DFT results

Crystal; Space group; Method; Volume [Å^3/atom]; experiment
Mg6IrTl2; P-62m; r2SCAN; 20.9; -
Nb3C2; C2/m; r2SCAN+rVV10; 13.1; -
spinel Cu2GeO4; -; r2SCAN; 10.8; -
Nd2N; R-3m; r2SCAN; 24.5; -
Mn2TiO6; P-31m; r2SCAN; 9.4; -
LaCuGe2; Cmcm; r2SCAN; 20.1; -
Ga4SnSe8; R3m; HSEsol; 22.9; -
boron subarsenide (B6As); -; r2SCAN+rVV10; 9.2; -
GaMoO2; P2/c; r2SCAN; 11.5; -
Ag4TeSe2; P1; r2SCAN; 23.4; -
MgRhP; P21/c; r2SCAN+rVV10; 15.1; -
Sc2NiP; Amm2; r2SCAN; 16.7; -
Ba3V4O13; C2/c; r2SCANh; 16.8; volume 16.68 Å³/atom (diffraction)
Cd3BeO4; Pmn21; r2SCAN; 13.2; -
ScMgIn; P63/mmc; r2SCAN+rVV10; 21.8; -
In2Ti6Si2O(PO4)12; R-3; r2SCAN; 13.2; -
Cs2ZrSe3; Cmcm; r2SCAN; 38.0; -
BaMgGe; P4/nmm; r2SCAN; 29.0; volume 28.42 Å³/atom (diffraction)
germanium ditelluride; P21/c; r2SCAN+rVV10; 35.9; -
DySnSbO6; P312; HSE06; 13.0; -
LaYIn6; P4/mmm; r2SCAN; 25.8; -
La5PdSe4; I4/mmm; r2SCAN+rVV10; 28.2; -
rubidium pentafluoroantimonate; Cmcm; HSE06; 20.1; -
InAs2Te4; R-3m; r2SCAN+rVV10; 28.4; -
Mg3SbN; Pm-3m; r2SCAN+rVV10; 16.3; -
La2ON; R-3m; PBEsol; 17.3; -
La2GaSi; P21/m; r2SCAN; 27.0; -
K2P2S6; Immm; r2SCAN+rVV10; 25.2; -
orthorhombic lanthanum gallate; -; r2SCAN; 11.8; volume 11.78 Å³/atom (diffraction)
Zn3Al2Se6; R3; r2SCAN+rVV10; 23.5; -
Sr4Nb2O9; P21/c; HSEsol; 14.0; -
CdInSbTe; Pca21; r2SCAN+rVV10; 34.7; -